Simulation summary

SevenNet-0 (machine-learned potential) predicts that KAsCO in R3m, #160 (remark: without LO-TO splitting) has a highest phonon wavenumber at q = 0 (without LO–TO splitting) of 1943 cm-1.
DFT (r2SCAN) gives wurtzite InSb (-1.5% uniaxial deformation along [1-100]) an average volume per atom of 35.0 A^3/atom. In the lab, unstrained InSb (F-43m) shows a volume of 33.98 Å³/atom (diffraction).
MACE-MPA-0 (machine-learned potential) predicts that ordered HfGe$_{0.5}$Si$_{0.5}$O$_4$ in I-4, #82 has an average volume per atom of 10.3 A^3/atom.
DFT (PBE) gives InScN2 in P3m1 (+2% biaxial strain in the (0001) plane) a hole eff. mass (directional harmonic avg.) of 1.227 m0.
DFT (PBEsol) predicts that Ga$_2$AlN$_3$ in Immm, #71 has a calculated smallest direct gap of 1.389 eV. In experiments on Ga2AlN3 (alloy, P63mc), the band gap is 4.09 eV (film, photoluminescence peak).
PW91 gives a sheet of WMoTe4 (+0.8% biaxial strain in its plane) a hole eff. mass (directional harmonic avg.) of 0.520 m0, a total energy per atom referenced to zero strain of 1.283 meV/atom and an avg. in-plane σ$_{2D}$ (tension > 0) of 0.808 N/m.
PBE+U predicts that Ca$_2$FePO$_6$ in Cmc2$_1$, #36 has an average volume per atom of 13.2 A^3/atom.
DFT (PBE) predicts that NdGa in Cmcm (-1% biaxial strain in the (010) plane) has a maximum distance from Ga to its first-shell neighbors of 2.620 Å and an out-of-plane strain normal to (010) of 0.843 %.
DFT (PBE) gives Y2GaAl3N6 in Cm a density of 4.375 g cm⁻³, an average nearest-neighbor distance ⟨d$_{NN}$⟩ of 1.969 Å, a lattice parameter along the a axis of 12.23 Å, a b of 3.356 Å, a lattice constant c of 7.821 Å and an angle β between the conventional lattice vectors a and c of 102.8 degrees.
MACE-MPA-0+D3(BJ) (machine-learned potential) gives BAs in P6$_3$mc, #186 (same cell size and shape as BP) a stiffness matrix element C44 of 69.13 GPa.
DFT (PBEsol) gives TiGeSi in C2/c, #15 (-0.8% biaxial strain parallel to (001)) an electronic DOS in a window of about ±0.2 eV centered on the Fermi energy of 0.361 states/eV per atom, a total energy per atom referenced to zero strain of 2.322 meV/atom and an average in-plane stress (tensile positive) of -2.603 GPa.
DFT (PBE) predicts that Ca2Sc2O5 in Ima2 has a density of 3.326 g cm⁻³, an average nearest-neighbor distance ⟨d$_{NN}$⟩ of 2.072 Å, a lattice parameter along the a axis of 14.92 Å, a b of 5.853 Å, a lattice constant c of 5.719 Å and a Sc-site bond distance averaged over the first neighbor shell of 2.067 Å.
DFT (PBE) gives Nb$_2$Se$_3$ in P2$_1$/m, #11 (+1.2% uniaxial deformation along [100]) a lattice parameter along the a axis of 6.721 Å, a b of 3.435 Å, a lattice constant c of 9.271 Å, a density of 6.769 g cm⁻³, an average nearest-neighbor distance ⟨d$_{NN}$⟩ of 2.588 Å and a shortest bond length from Se to its first coordination sphere of 2.530 Å. When Nb2Se3 (P21/m) is measured, a = 6.503, b = 3.434, c = 9.215 Å (diffraction, on the paper's own axes). When unstrained Nb2Se3 (Mo2S3 type, P21/m) is measured, the density is 7.012 g/cm³ (X-ray density, X-ray diffraction).
rev-vdW-DF2 gives W4S3Se5 in P3m1 (+1.5% uniaxial strain along [0001]) a calculated energy gap of 0.86 eV.
DFT (PBEsol) predicts that ordered KCl$_{0.75}$Br$_{0.25}$ in R-3m, #166 (+3% equibiaxial strain in (0001), other strain components zero) has a lowest q = 0 optical phonon frequency ν$_{opt}$ (minus sign if imaginary) of 45.31 cm-1 and a mean high-frequency relative permittivity of 2.384.
DFT (PBEsol) gives IrNi$_3$SiGe$_3$ in Pm, #6 an electronic DOS in a window of about ±0.2 eV centered on the Fermi energy of 0.298 states/eV per atom.
DFT (PBEsol) predicts that B$_6$N$_5$P in R3, #146 (-3.6% biaxial strain parallel to (0001)) has a lowest q = 0 optical phonon frequency ν$_{opt}$ (minus sign if imaginary) of 379.0 cm-1, a mean high-frequency relative permittivity of 5.703, a directionally averaged long-wavelength refractive index of 2.388 and a signed birefringence (n$_ε$ − n$_ω$) of 0.104.
DFT (LDA) gives MgLa2O4 in I4/mmm (+1.6% uniaxial strain along [110]) a calculated smallest direct gap of 2.426 eV.
EAM (force field) predicts that TiWCu$_6$ in Pmm2, #25 has a bulk modulus B of 100 GPa.
DFT (r2SCAN) predicts that a nanosheet of TiMo$_3$Se$_4$Te$_4$ has an electronic DOS in a window of about ±0.2 eV centered on the Fermi energy of 0.353 states/eV per atom.
DFT (r2SCAN) gives PtPd2NiGe4 in Pm (-4.5% biaxial strain in the (001) plane) an electronic DOS in a window of about ±0.2 eV centered on the Fermi energy of 0.351 states/eV per atom, a total energy per atom referenced to zero strain of 45.15 meV/atom and an average in-plane stress (tensile positive) of -10.36 GPa.
PBE+D3(BJ) gives TaMoSe$_4$ in P-6m2, #187 a ΔH$_f$ of -0.73 eV per atom.
DFT (PBEsol) predicts that Cs$_2$AuPCl$_6$ in P4/mmm, #123 has a stiffness matrix element C44 of 9.24 GPa, a ν (Hill average) of 0.299, a v$_L$ (polycrystal) of 3.383 km/s, a polycrystalline transverse sound velocity of 1.810 km/s and a θ$_D$ from elastic constants of 201.9 K.
DFT (r2SCAN) gives TaNbCo$_3$Cu$_3$ in P-6m2, #187 an average volume per atom of 12.3 A^3/atom.